With HSE06, we obtain for SiO2 (Ia-3) a calculated minimum direct band gap of 7.84 eV. Experimentally, SiO2 (P42/mnm) has an optical gap of 8.75 eV (single crystal, 290 K, optical absorption threshold).
Calculations on monoclinic CuAu2O4 (P2_1/c, #14) with r²SCAN+U yield a calculated minimum direct band gap of 1.54 eV.